Simulation summary

According to r2SCAN, the (110) surface of Sc2FeZnC (P4/mmm) (ending in half a plane of Sc over FeZnC) has an outer atoms move out from slab middle (Sc) of -0.13 Å. At the r²SCAN with HSE06 band edges level, the point defect S_{N} in β-Ge3N4 (P63/m) (site 6h at 0.33 0.3 0.25) (remark: further charges may be stable) shows a unpaired electrons (charge +1) of 0.00 and a unpaired electrons (charge 0) of 1. At the r2SCAN level, orthorhombic FeS2 shows a volume of 13 Å³ per atom. Experimentally, it has a volume of 13.61 Å³/atom (diffraction). At the r²SCAN with HSE06 band edges level, K vacancy in KBOF2 (P21/c) (site 4e at 0.1 0.09 0.43, in the growth that favours it most) (remark: further charges may be stable) shows a formation energy with Fermi level at valence band top (charge 0) of 1.35 eV and a formation energy with Fermi level at valence band top (charge -1) of 3.91 eV. At the r2SCAN level, a (001)-oriented surface of Zn3Y (Pnma) (Y termination above Zn) shows a work function of 3.2 eV. At the r²SCAN+rVV10 with HSE06 band edges level, At vacancy in Cs2ZnAt4 (P21/m) (site 4f at 0.45 0.51 0.71, in the growth that favours it most) shows a formation energy with Fermi level in mid gap of 0.93 eV. According to r2SCAN, a (100)-oriented surface of PtPd2Co (P4mm) (half a layer of PdPt termination above CoPd) has an outer atoms move out from slab middle (Pd) of -0.14 Å and an outer atoms move out from slab middle (Pt) of -0.18 Å. According to HSE06, the (Sn_{Ga} + V_{N}) complex in GaN has a binding energy (positive if they attract) (Sn_Ga(+1) + v_N(+1) → Sn_Ga–v_N(+2)) of 0.31 eV, a binding energy (positive if they attract) (Sn_Ga(+1) + v_N(0) → Sn_Ga–v_N(+1)) of 0.90 eV and a binding energy (positive if they attract) (Sn_Ga(+1) + v_N(-1) → Sn_Ga–v_N(0)) of 1.53 eV.